First-principles data

When Ag2In2GeSe6 (Cc, #9) is calculated with SCAN, the unit-cell parameter a is 12.842 angstrom, the b lattice parameter is 7.567 angstrom, the lattice parameter c is 12.781 angstrom and the β angle is 109.53 deg. Experiment gives Ag2In2GeSe6 (Cc) a = 12.692, b = 7.492, c = 12.644 Å (on the paper's own axes). We ran r2SCANh on orthorhombic cadmium orthostannate and found that its unit-cell parameter a is 5.567 angstrom, its b lattice parameter is 9.907 angstrom and its lattice parameter c is 3.189 angstrom. In experiments on it, a = 5.546, b = 9.888, c = 3.193 Å (diffraction, on the paper's own axes).